Simulation summary

## Zr₂WVC₄, (11-20) film, roughly 8 Å in thickness, outermost Zr sites occupied by Ta
optB88-vdW results
remark: doubtful: the cells may differ in a second way, such as a distortion that only some of them made, so their differences needn't come from the stated change
density of electronic states g(E) within roughly 0.2 eV on either side of the Fermi level: 0.400 states/eV per atom

## Ti₆PdAu (Pm3̄), Cu substitutional on Pd (CuPd), 1-in-4 replacement
r2SCAN results
ΔE_sub: 1.2 eV

## Nb₅Cr₄Al (P4/mmm)
HSE06 results
density of electronic states g(E) within roughly 0.2 eV on either side of the Fermi level: 0.553 states/eV per atom

## Ta3NbO10 (P1), neutral O vacancy (site 1 of 10), 28-atom cell, from the pure elements
LAK results
remark: doubtful: it includes the strain energy of another functional's geometry
defect formation enthalpy ΔH_f: 6.4 eV

## SiSe2 (I-42d)
HSE06 results
computed energy band gap: 3.4 eV
expt.: SiSe2 (phase not stated): band gap = 2.4 eV

## RuRh₄ (I4/m)
SevenNet-0 (machine-learned potential) results
c44: 67.56 GPa
Hill-averaged Poisson ratio: 0.411
longitudinal acoustic velocity (polycrystalline average): 5.050 km s⁻¹
S-wave velocity of the polycrystalline material: 1.962 km s⁻¹
elastic Debye temperature θ_D: 273.6 K
expt.: Rh0.8Ru0.2 (alloy, Fm-3m): Debye temperature = 454.7 K (calorimetric, from 1.4 to 4.2 K data, low-temperature specific heat)

## HfSnS₃Se (Imm2), (110) facet, d_slab = 5.2 Å
PBEsol results
electron affinity: 4.9 eV

## ScAl2Si (I-4m2), neutral Al-on-Si antisite, 36-atom cell, from the pure elements
r2SCAN results
defect formation enthalpy ΔH_f: 0.0 eV

## TiCoAl (Cmcm)
EAM (force field) results
remark: doubtful: it relaxed to a cell whose proportions differ from the given one's by over 8%
cell volume per atom: 15 Å^3/atom

## Pd₂Au₂Bi (P4/mbm)
PBEsol results
ΔH_f: -0.1 eV per atom

## NbNiSi (Pnma), (001) facet, d_slab = 14.0 Å
SG4 results
remark: doubtful: it includes the strain energy of another functional's geometry
surface energy: 3.1 J m-2

## neptunium monotelluride (Fm3̄m), I substitutional on Te (ITe), 1-in-16 replacement
HISS results
total spin magnetic moment of the cell: 72.68 Bohr magnetons
maximum site-projected spin moment: 4.147 Bohr magnetons

## MnCr₂TeO₈ (Cmmm), (100) facet, d_slab = 9.5 Å
HLE17 results
remark: not the ground state; doubtful: the run may have ended in a false, metastable or unconverged electronic or spin state
magnetization M: 0.5 Bohr magnetons per atom

## Rh₂Pt (Pnma), (100) facet, d_slab = 8.1 Å
HSE06 results
computed energy band gap: 0.0 eV

## BaSr₃Au₆ (Amm2)
PBEsol results
ΔH_f: -0.7 eV per atom

## Mg3Hg2Se5 (I-4m2), (100) surface, 6.4 Å film
r2SCAN results
surface energy: 0.4 J m-2

## RuCu4Al10 (I4/mmm), neutral Al vacancy (site 2 of 3), 30-atom cell
PBEsol results
density of electronic states g(E) within roughly 0.4 eV on either side of the Fermi level: 0.392 states/eV per atom

## STO (R3̄), (112̄0) facet, d_slab = 10.7 Å
r2SCAN results
electron affinity: 2.1 eV
expt.: SrTiO3 (perovskite, Pm-3m): electron affinity = 4.1 eV (single crystal)

## inverse Heusler Fe₂CoGe, Mo substitutional on Ge (MoGe), 12.5% Mo doping
WC results
density of electronic states g(E) within roughly 0.4 eV on either side of the Fermi level: 0.650 states/eV per atom
spin polarisation of the electronic states near the Fermi level: -7.91 %
total spin magnetic moment of the cell: 42.05 Bohr magnetons
maximum site-projected spin moment: 2.812 Bohr magnetons

## CuAs₃O₈ (C2/m), Ge substitutional on As (GeAs) (6-fold site), 1-in-12 replacement
MVS results
total spin magnetic moment of the cell: 1 Bohr magnetons
maximum site-projected spin moment: 0.224 Bohr magnetons

## MgHgZn2Se4 (I-42m)
DD-r2SCANH results
computed max. energy gap near E_F: 2.308 eV
computed gap between the highest occupied and lowest unoccupied levels: 2.308 eV

## Pd3PtGe2 (C2/c), Si substituting for Ge, 1 in 8
PBEsol results
density of electronic states g(E) within roughly 0.4 eV on either side of the Fermi level: 0.215 states/eV per atom

## Rh₄NiSi₂ (R3̄m), Ge substitutional on Si (GeSi), 1-in-8 replacement
HSE06 results
remark: doubtful: it includes the strain energy of another functional's geometry
ΔE_sub: 0.8 eV

## RuH (Fm-3m), (110) surface, 9.8 Å film
HISS results
workfunction: 4.1 eV

## tantalum(IV) sulfide (R3̄m)
rVV10 results
cell volume per atom: 20 Å^3/atom
expt.: TaS2 (Fmm2): volume = 35.06 Å³/atom (diffraction)

## Pd6S (P-31c), Pt substituting for Pd, 1 in 36
PET-OMat-S (machine-learned potential) results
ΔE_sub: 0.2 eV

## Ni₂Au₃CuSn₆ (P3̄m1)
MGGAC results
density of electronic states g(E) within roughly 0.4 eV on either side of the Fermi level: 0.370 states/eV per atom

## BaMgAsH (P3m1), (112̄0) facet, d_slab = 4.5 Å
r2SCAN results
surface energy: 0.7 J m-2

## stannite-type Cu₂HgSnTe₄, Cl substitutional on Te (ClTe), 1-in-16 replacement
r2SCAN results
a: 6.192 angstrom
c lattice constant: 12.55 angstrom
average distance from the impurity site to the 4 nearest atoms: 2.783 angstrom
change in cell volume per atom: -0.722 %

## NbWS₄ (R3m), As substitutional on S (AsS) (site 3 of 8), 1-in-24 replacement
r2SCAN results
remark: doubtful: it includes the strain energy of another functional's geometry
ΔE_sub: 2.3 eV

## AuInSn (P42/mmc)
HSE12s results
density of electronic states g(E) within roughly 0.4 eV on either side of the Fermi level: 0.318 states/eV per atom

## Zn₄Se₂STe (I4̄2m)
r2SCAN-L results
directional harmonic mean hole mass ⟨1/m_h*⟩⁻¹: 0.329 mₑ
mixing energy relative to Zn₄Se₃Te and Zn₄S₃Te in the I4̄2m structure: -0.093 meV atom⁻¹